Computed values

defect chalcopyrite CdIn2Te4 (I-4) was studied in DFT-PBEsol, where its bulk modulus equals 26 GPa. Within DFT-PBEsol, TaNO (C2/m) (-1.6% uniaxial strain along [001]) is found to have an a of 13.07 angstrom, a b of 3.876 angstrom, a c of 6.591 angstrom, a D_calc of 8.748 g/cm³, a mean nearest-neighbour (NN) spacing of 1.944 angstrom and a minimum first-shell coordination distance d_min of N of 1.924 angstrom. As measured, TaNO (C2/m) has a = 12.931, b = 3.874, c = 6.698 Å (powder X-ray diffraction, on the paper's own axes). Within SevenNet-0 (machine-learned potential), tetragonal LaYSc2O6 (P4/mmm) is found to have a volume per atom of 13.3 A^3/atom. Within DFT-PBEsol, tetragonal RbLiS (P4/nmm) is found to have a conduction-band effective mass of 0.32 m_e.